Calculated properties

Mg2 Se2 Te5 Zn5 in R3m by r²SCAN => density 4.953 g/cm³, mean distance to the nearest neighbour 2.600 Å, lattice constant a 4.295 Å, lattice constant c 73.75 Å, mean distance from the Zn site to its 4 nearest neighbours 2.621 Å
Ca1 Cu2 Si2 in I4/mmm, pressurized to 16 GPa by AM05 => density of states within about 0.2 eV of the Fermi level 0.285 states/eV per atom
Ga1 U1 in P-6m2 by GGA-PBEsol (remark: doubtful) => net magnetic moment 0.20 μB/atom
Hf2 N1 Sc1 in R3m by vdW-DF2 => volume 18.5 Å³/atom
Au3 Co2 Ti3 in P-62m, pressurized to 8 GPa by GGA-PBEsol => density of states within about 0.2 eV of the Fermi level 0.748 states/eV per atom
MnPd2PtNi4 in P4/mmm by HSE => net magnetic moment 1.02 μB/atom
Se1 Te1 Ti1 in P3m1 by r2SCAN+rVV10 => density of states within about 0.2 eV of the Fermi level 0.359 states/eV per atom, mean Fermi velocity 3.267 10⁵ m/s
Hf3S5Se in Cm, +0.75% shear strain between [010] and [100] by HSE06+D3 => calculated smallest direct gap 1.909 eV, hole mass (harmonic mean over directions) 0.343 m_e, energy relative to the unstrained cell 0.078 meV/atom, shear stress 0.135 GPa; vs experiment: unstrained Hf3S5Se (alloy, P-3m1): band gap 1.73 eV (300 K, optical absorption edge)
Ir1 O6 P1 Rb1 in P312 by OFR2 => net magnetic moment 0.14 μB/atom
TaGe2 in Fddd by vdW-DF-cx (remark: doubtful: it includes the strain energy of another functional's geometry) => formation energy -0.05 eV/atom
Mg6 Pt1 Rh2 in P-3m1 by MS0 => density of states within about 0.2 eV of the Fermi level 0.252 states/eV per atom
Au1 Cl4 Na1 in C2/c by MACE-MPA-0 (machine-learned potential) (remark: without LO-TO splitting) => highest zone-center phonon frequency 336 cm-1
ordered Rb0.5K0.5HI2 in I422, uniaxial [100] strain of +3% by GGA-PBEsol => calculated smallest direct gap 3.746 eV
Al4CN2O in I-42m by r²SCAN => volume 10.8 Å³/atom
ordered InAs0.4Sb0.6 in Imm2 by DFT-LDA => volume 31.4 Å³/atom
Nb2 Pd1 Te6 in C2/m by r²SCAN => density of states within about 0.2 eV of the Fermi level 0.273 states/eV per atom
Nb3Se2 in I4/mmm, +2% biaxial strain in the (001) plane by r2SCAN+D3(BJ) => volume 19.8 Å³/atom
Fe6 Ni7 Pt1 in P4/mmm, pressurized to 4.5 GPa by BEEF-vdW => spin polarisation near the Fermi level -47.85 %, largest spin moment on one atom 2.672 μB
CaAgTeCl in R-3m by DFT-LDA => hole mass (harmonic mean over directions) 0.477 m_e
Ru1 Zr4 in R-3m by SCAN => volume 20.3 Å³/atom
B2 Bi5 Ga2 In1 in R3m, (0001) biaxial strain, ε = +1.2% by r²SCAN (remark: doubtful) => energy relative to the unstrained cell 2.178 meV/atom
Ni1 Os2 W1 in P4/mmm, cell parameters taken from WFe2Ni by r²SCAN => calculated band gap 0.00 eV
Hg3 Se1 Te2 in I-4m2 by GGA-PBEsol => lattice constant a 4.539 Å, lattice constant c 19.08 Å, density 7.906 g/cm³, mean distance to the nearest neighbour 2.752 Å, shortest distance from Te to its first shell of neighbours 2.812 Å, longest distance from Te to its first shell of neighbours 2.813 Å
Pt4In3Tl in Fmmm by DFT-LDA (remark: doubtful: it includes the strain energy of another functional's geometry) => formation energy -0.27 eV/atom